Calculated properties

At the HSE06+D3 level, RhPBr2 (C2/m) shows a calculated electronic band gap of 0.92 eV.
At the DFT (r2SCAN) level, B2 Ca1 O6 Sr2 (C2/m, monoclinic) shows a calculated electronic band gap of 4.59 eV.
According to DFT (r2SCAN), Ir1 Sc2 (Fd3̄m, cubic) has a calculated electronic band gap of 0.00 eV.
According to DFT (r2SCAN), Hf2 In1 Pd2 (P4/mbm, tetragonal) has a calculated electronic band gap of 0.00 eV.
According to r2SCANh, Ca1 Ga2 O4 (Pna2₁, orthorhombic) has a calculated electronic band gap of 4.69 eV.
At the r2SCAN+rVV10 level, Cd3 Nb6 O11 (P3̄m1, trigonal) shows a calculated electronic band gap of 0.48 eV.
At the DFT (r2SCAN) level, Ga(IO3)3 (P63) shows a calculated electronic band gap of 3.96 eV. Measurements on it find an optical gap of 3.94 eV (at an unstated temperature, by optical measurement).
At the hybrid DFT (HSE06) level, Li1 Se1 Tl1 (P4/nmm, tetragonal) shows a calculated electronic band gap of 1.20 eV.
According to hybrid DFT (HSE06), As1 Cu1 La1 O1 (P4/nmm, tetragonal) has a calculated electronic band gap of 0.00 eV.
At the DFT (r2SCAN) level, Ga3 Ge1 Sr4 (Amm2, orthorhombic) shows a calculated electronic band gap of 0.00 eV.
At the DFT (r2SCAN) level, Pd1 Pt8 (I4/mmm, tetragonal) shows a calculated electronic band gap of 0.00 eV.
According to hybrid DFT (HSE06), Li1 S2 Sc1 (R3̄m, rhombohedral) has a calculated electronic band gap of 2.50 eV.